Simulation summary

Task: estimate the r²SCAN+U result for ilmenite-type MgGeO3.
Answer: atomic volume 9.7 Å3/atom
As measured, MgGeO3 (R-3) has a volume of 9.67 Å³/atom (diffraction).

Task: estimate the r²SCAN result for CaIn2O4 [Pnma] (remark: without LO-TO splitting).
Answer: highest-frequency Γ mode without LO–TO splitting 657 cm⁻¹

Q: What does r²SCAN+rVV10 give for a TaNbB(111) slab [Cmcm]?
A: The surface energy is 3.30 J m-2.

Task: estimate the r²SCAN result for an YbHg2(10-10) slab [P6/mmm].
Answer: surface energy 0.98 J m-2

Q: What does r²SCAN give for Ca3Pr2Pb4 [P21/c]?
A: The shear elastic modulus is 29 GPa and the Young's modulus is 72 GPa.

Task: estimate the DD-r²SCANH with spin-orbit coupling result for BaZrN2 [P4/nmm].
Answer: calculated energy gap 2.30 eV
As measured, it has a band gap of 1.97 eV (polycrystal, optical absorption edge).

Task: estimate the DD-r²SCANH with spin-orbit coupling result for BaCaZnP2 [Cmc21].
Answer: bandgap difference (lowest direct − fundamental, DD-r2SCANH) 0.14 eV

Task: estimate the r²SCAN result for an Er2O2Te(103) slab [I4/mmm].
Answer: surface energy 0.85 J m-2

Q: What does HSE06 give for Hf3ZrO8 [P2]?
A: The calculated smallest direct gap is 6.25 eV.

Task: estimate the r²SCAN result for PbSb2O6 [P-31m].
Answer: heat of formation -1.55 eV atom⁻¹

Task: estimate the HSE06 result for zircon-type YAsO4 [I41/amd].
Answer: calculated smallest direct gap 6.19 eV, calculated electronic band gap E_g with SOC included 6.19 eV, theoretical density 4.82 g cm⁻³ and energy relative to competing phases -177 meV per atom
When YAsO4 (I41/amd) is measured, the density is 4.866 g/cm³ (chernovite, single crystal, calculated from X-ray cell).

Q: What does DD-r²SCANH with spin-orbit coupling give for CuInW2O8 [C2/c]?
A: The bandgap difference (lowest direct − fundamental, DD-r2SCANH) is 0.04 eV.

Task: estimate the HSE06 result for MgZn2P2 [P-3m1].
Answer: calculated smallest direct gap 2.18 eV

Task: estimate the PBEsol with the coupling to phonons result for Sc2Ru12P7 [P-6].
Answer: Sommerfeld coefficient 42.85 mJ/(mol K²)

Task: estimate the r²SCAN result for a Ti3MnB4(112) slab [Pmmm].
Answer: E_vac − E_F 3.86 eV

Task: estimate the PBEsol result for a Zr4CN(001) slab [Imma].
Answer: surface energy 1.85 J m-2

Task: estimate the DD-RSH-CAM result for Er2Si4CN6 [P21/c] (remark: 4f levels left out).
Answer: calculated lowest direct band-to-band transition energy minus band gap in DD-RSH-CAM 0.02 eV

Task: estimate the r²SCAN, from the Fermi surface result for Sc2ZrAg [Fm-3m].
Answer: mean plasma energy ħω_p 3.16 eV

Q: What does r²SCAN with the coupling to phonons give for Y8P3S4 [C2/m]?
A: The Sommerfeld coefficient γ (r2SCAN, SOC-corrected where applicable) is 16.01 mJ/(mol K²).

Task: estimate the r²SCAN, with independent particles result for Co3Al2B2 [Cmmm] (gap: HSE06, wavelength: 248, period: 100, width: 30, height: 200).
Answer: real part of the film's complex refractive index at 248 nm 2.74 and extinction coefficient κ of the film at a wavelength of 248 nm 1.78

Q: What does a photodiode's simulation (drift-diffusion, with HSE06's gap and AMSET on r²SCAN's bands) give for Ca2VN3 [C2/c]?
A: The bandwidth (BW) as a photodiode is 0.90 GHz, the product of 3 dB bandwidth and QE is 0.90 GHz, the photodiode saturation current density is 77.0 A/cm² and the QE (λ = 355 nm) is 100 %.

Q: What does DD-RSH-CAM with spin-orbit coupling give for Al6Ge5 [R-3c]?
A: The calculated lowest direct band-to-band transition energy minus band gap in DD-RSH-CAM is 0.31 eV.

Q: What does HSE06 give for KTa3O8 [P21/c]?
A: The calculated smallest direct gap is 5.11 eV.

Task: estimate the r²SCANh result for GeO [P212121].
Answer: magnetic moment 0.00 μB per atom

Task: estimate the r²SCAN0 result for Cs2HfF6 [P-3m1].
Answer: atomic volume 19.5 Å3/atom
As measured, it has a volume of 19.65 Å³/atom (diffraction).

Q: What does linear response in r²SCAN give for Sc5Se4S [R-3m] (spin-orbit: if heavy)?
A: The EPC constant λ (r2SCAN, SOC-corrected where applicable) is 0.50.

Task: estimate the r²SCAN+rVV10 result for Bi2Ge2Se5 [P-3m1].
Answer: magnetic moment 0.00 μB per atom

Q: What does r²SCAN give for Pb2La4Cl3 [P-3m1]?
A: The ξ_0 (clean limit, r2SCAN) is 1012 nm, the λ_L (clean limit, r2SCAN) is 131 nm, the electron–phonon coupling constant times mean square phonon energy in r2SCAN is 56 meV² and the logarithmic average phonon frequency ω_log in r2SCAN is 9.4 meV.

Task: estimate the HSE06 result for Mg6MnO8 [Fm-3m].
Answer: thermal-conductivity-weighted median phonon mean free path at 300 K from HSE06 BTE calculations 41.6 nm and HSE06-BTE ratio of four-phonon to total scattering for heat-conducting modes at T = 300 K 3.7 %

Task: estimate the r²SCAN result for AlN.
Answer: calculated Kane energy parameter of the lowest vertical band-to-band transition 4.71 eV

Task: estimate the a photodiode's simulation (drift-diffusion, with HSE06's gap and AMSET on r²SCAN's bands) result for Ba2ZnSe3 [Pnma].
Answer: bandwidth (BW) as a photodiode 7.51 GHz, product of 3 dB bandwidth and QE 2.57 GHz, photodiode saturation current density 3000.4 A/cm² and QE (λ = 470 nm) 34 %

Q: What does r²SCAN give for Ti2In2N [P-3m1]?
A: The magnetic moment is 0.00 μB per atom.